r2SCAN+rVV10 run on Pb4Al2TaNbO12 in No. 139, at the lattice parameters of Ba4Al2TaNbO12 finished: elastic constant C33 = 231.0 GPa, elastic constant C44 = 106.0 GPa
r2SCAN run on AlSc2N3 in No. 139 finished: elastic constant C33 = 412.0 GPa, elastic constant C44 = 194.3 GPa, Poisson's ratio (Hill average) = 0.191, longitudinal speed of sound in a polycrystal = 10.33 km/s, transverse speed of sound in a polycrystal = 6.383 km/s, elastic Debye temperature = 955.6 K
PBE+D3(BJ) run on RbGeBr2I in No. 123 finished: elastic constant C33 = 54.04 GPa, elastic constant C44 = 8.14 GPa
PBE+D3(BJ) run on Ga4Te2SeS in P3m1 finished: elastic constant C33 = 38.06 GPa, elastic constant C44 = 9.83 GPa, Poisson's ratio (Hill average) = 0.251
PBE run on Ge3Si in No. 115 finished: elastic constant C33 = 117.0 GPa, elastic constant C44 = 61.76 GPa, Poisson's ratio (Hill average) = 0.194, Vickers hardness (empirical estimate) = 7.681 GPa, longitudinal speed of sound in a polycrystal = 5.476 km/s, transverse speed of sound in a polycrystal = 3.373 km/s
GFN1-xTB (tight binding) run on BP in No. 194 finished: elastic constant C33 = 22.93 GPa, elastic constant C44 = 2.58 GPa, Poisson's ratio (Hill average) = 0.281 [observed: BP (F-43m): Poisson's ratio = 0.15 (polycrystal, derived from nanoindentation modulus and X-ray bulk modulus)]
PBE run on NaAsSSe in No. 160 finished: elastic constant C33 = 69.05 GPa, elastic constant C44 = 22.08 GPa, Poisson's ratio (Hill average) = 0.256, longitudinal speed of sound in a polycrystal = 4.504 km/s, transverse speed of sound in a polycrystal = 2.580 km/s, elastic Debye temperature = 304.2 K
r2SCAN run on Ta2NbP3 in No. 164 finished: elastic constant C33 = 254.7 GPa, elastic constant C44 = 137.8 GPa, Poisson's ratio (Hill average) = 0.284, longitudinal speed of sound in a polycrystal = 5.714 km/s, transverse speed of sound in a polycrystal = 3.136 km/s, elastic Debye temperature = 411.9 K
r2SCAN run on BeSeO4 in I-4 finished: elastic constant C33 = 78.34 GPa, elastic constant C44 = 33.06 GPa, Poisson's ratio (Hill average) = 0.164, longitudinal speed of sound in a polycrystal = 4.703 km/s, transverse speed of sound in a polycrystal = 2.982 km/s, elastic Debye temperature = 416.8 K
LDA run on wurtzite AlN in P63mc finished: elastic constant C33 = 373.5 GPa, elastic constant C44 = 114.8 GPa [observed: C33 = 388.5 GPa (single crystal, 300 K), C44 = 120 GPa (wurtzite, 300 K)]
vdW-DF-cx run on hexagonal diamond Si finished: elastic constant C33 = 205.6 GPa, elastic constant C44 = 44.56 GPa, Poisson's ratio (Hill average) = 0.234, Vickers hardness (empirical estimate) = 8.696 GPa, longitudinal speed of sound in a polycrystal = 8.564 km/s, transverse speed of sound in a polycrystal = 5.049 km/s [observed: Si (Fd-3m): Poisson's ratio = 0.23 (substrate), Vickers hardness = 12 GPa, longitudinal speed of sound = 8.99 km/s (single crystal), transverse speed of sound = 5.41 km/s]
LDA run on PbSi2 in No. 156 finished: elastic constant C33 = 136.9 GPa, elastic constant C44 = 37.40 GPa